Computed values

Experimentally, BaCu4As2 (R-3m) has a volume of 18.09 Å³/atom (diffraction). We ran AM05 on rhombohedral BaCu4As2 (R-3m) and found that its mean atomic volume is 17.5 Å³/atom.
We ran HISS on orthorhombic Zn2Si (Immm) and found that its density of states within about 0.2 eV of the Fermi energy is 0.275 states/eV per atom and its average vF is 13.78 10⁵ m/s.
When cubic WMoIrAl (F-43m) is calculated with DFT (PBEsol), the density of states within about 0.2 eV of the Fermi energy is 0.321 states/eV per atom, the average vF is 3.698 10⁵ m/s, the GH is 116.3 GPa, the VRH-averaged elastic modulus E is 305.6 GPa, the elastic constant C11 is 419.4 GPa and the elastic constant C12 is 199.6 GPa.
We ran SevenNet-l3i5 (machine-learned potential) on PdNiSn (P4/nmm) (remark: without LO-TO splitting) and found that its highest optical phonon frequency at Γ is 235 cm^-1.
We ran HISS on Sr2CuO4 (I4/mmm) and found that its mean atomic volume is 12.8 Å³/atom.
We ran DFT (PBEsol) on Ba2SrH3O3Br3 (R3) (-1% uniaxial strain along [11-20]) and found that its mean atomic volume is 20.4 Å³/atom.
We ran HSE06 hybrid DFT on cubic CsO4I (F-43m) (remark: without LO-TO splitting) and found that its highest optical phonon frequency at Γ is 867 cm^-1.
We ran MACE-MPA-0 (machine-learned potential) on LaNi3Cu2 (Cmmm) and found that its mean atomic volume is 14.9 Å³/atom.